With HSE06, we obtain for ReLi5N4 (space group Pmmn) a computed minimum direct band gap of 4.08 eV. With HSE06, we obtain for stannite Cu2CdGeSe4 (space group I-42m) a computed minimum direct band gap of 0.93 eV, a mass per unit volume of 5.57 g/cm^3 and a formation energy with respect to competing phases of -14 meV per atom. As measured, it has a band gap of 1.14 eV (powder, external quantum efficiency edge) and a density of 5.707 g/cm³ (stannite, 300 K, X-ray). Calculations on MoCoMg2O6 (space group R3) with r2SCAN+U yield a computed minimum direct band gap of 1.99 eV. With HSE06, we obtain for BiSbS2I2 (space group P2_1/m) a computed minimum direct band gap of 2.29 eV. With HSE06, we obtain for BeLiSi2P (space group P3m1) a computed minimum direct band gap of 2.43 eV. With HSE06, we obtain for LiBiS2 (space group I41/amd) a computed minimum direct band gap of 1.20 eV. With HSE06, we obtain for TiRa2O4 (space group Cmcm) a computed minimum direct band gap of 4.05 eV. Calculations on LiKBr2 (space group Fd-3m) with HSE06 yield a computed minimum direct band gap of 5.66 eV. Calculations on NaSbO2 (sodium metaantimonite) (space group P2_1/m) with HSE06+D3 yield a computed minimum direct band gap of 3.30 eV, a mass per unit volume of 5.05 g/cm^3 and a formation energy with respect to competing phases of 73 meV per atom. Calculations on MoO2Cl2 (space group Fmm2) with HSE06 yield a computed minimum direct band gap of 3.36 eV. Calculations on Bi2O2BrCl3 (space group Cm) with r2SCAN yield a computed minimum direct band gap of 2.25 eV. With r2SCAN+rVV10, we obtain for HfCl4 (hafnium(IV) chloride) (space group P2/c) a computed minimum direct band gap of 4.34 eV.